First-principles data

wurtzite AlP (space group P63mc), -3.6% biaxial strain in the (11-20) plane, other dimensions held / GFN1-xTB (tight binding) / strain energy per atom 31.61 meV/atom / mean in-plane stress σ$_∥$ (positive = tensile) -7.077 GPa
YPb$_3$ (space group Pm-3m) / SevenNet-0 (machine-learned potential) / bulk modulus K 50 GPa
TiOCl (space group Pmmn), -3% biaxial strain in the (001) plane / rVV10 (remark: doubtful) / strain energy per atom 16.78 meV/atom
HfSSe, two-dimensional structure / PBEsol / mean NN distance 2.590 Å / vertical distance between the top and bottom atoms 3.368 Å / a-axis lattice constant 3.554 Å / unit-cell parameter b 6.148 Å / average distance from the Hf site to its 6 nearest neighbors 2.613 Å
ordered Cd$_{0.5}$Zn$_{0.5}$Se (space group P-4m2) / PBE / hole effective mass (harmonic mean over directions) 0.169 mₑ
PdSe2 (space group Pbca) / rev-vdW-DF2 / cell volume per atom 20.1 Å³/atom; vs experiment: volume 21.20 Å³/atom (diffraction)
Nb$_3$WO$_8$ (space group Cmmm) / PBEsol / cell volume per atom 11.5 Å³/atom
CdZn$_2$S$_2$Se (space group P3m1), (0001) biaxial strain, ε$_∥$ = +2.4%, ε$_⊥$ = 0 / PBE+D3(BJ) / hole effective mass (harmonic mean over directions) 0.342 mₑ
EuNi9Sn2 (space group P4/mbm) / PBE+U / total magnetic moment per atom 0.49 Bohr magnetons per atom
Ag$_3$Cu$_3$Al$_2$ (space group R-3m) / vdW-DF-cx (remark: doubtful: it includes the strain energy of another functional's geometry) / formation enthalpy -0.04 eV atom⁻¹
ordered HgS$_{0.5}$Se$_{0.5}$ (space group P3m1), -0.75% (0001) biaxial strain / Stillinger-Weber (force field) / lowest zone-center optical phonon frequency (negative if imaginary) 49.94 cm^-1
H$_2$MnFeO$_4$ (space group Pmc2$_1$) / HSE06 / total magnetic moment per atom 0.12 Bohr magnetons per atom